{"compound": "In2S2Se", "space_group": "I41md", "method": "LDA", "conduction-band effective mass [m₀]": 0.22}
{"compound": "Cd5Be3S8", "space_group": "R3m", "method": "r2SCAN", "conduction-band effective mass [m₀]": 0.23}
{"compound": "RuIr2MnV2", "space_group": "I4mm", "method": "r2SCAN", "remark": "doubtful: it relaxed to a cell whose proportions differ from the given one's by over 8%", "mean atomic volume [Å^3/atom]": 14}
{"compound": "Rb3LiI8", "space_group": "Cm", "method": "HSE06", "remark": "doubtful", "hole conductivity effective mass (directional harmonic mean) [m₀]": 0.496}
{"compound": "SnCr2Ge3", "space_group": "Amm2", "method": "optB88-vdW", "DOS within ~0.4 eV of EF [states/eV per atom]": 0.503, "energy relative to the composition-weighted average of CrSn2 and CrGe2 in their I4/mmm forms [meV atom⁻¹]": 36.45}
{"compound": "Ga4Ta4Sc3Hf", "space_group": "I4mm", "method": "r²SCAN+D3(BJ)-ATM", "DOS within ~0.4 eV of EF [states/eV per atom]": 0.643}
{"compound": "SiSTe", "space_group": "P21/c", "method": "LDA", "remark": "doubtful: it includes the strain energy of another functional's geometry", "heat of formation [eV/atom]": -0.3}
{"compound": "InAlP2", "space_group": "P3m1", "method": "HSE06", "calculated energy gap [eV]": 2.2, "observed": "Al0.5In0.5P (alloy, F-43m): smallest direct gap 2.69 eV (film, 5 K)"}